Benchmark for Na3DyCl6 (P21/c)

### Volume
| source | value | notes |
|---|---|---|
| r²SCAN+rVV10 | 24.25 Å³/atom | calculated |
| experiment | 25.48 Å³/atom | 293 K, diffraction |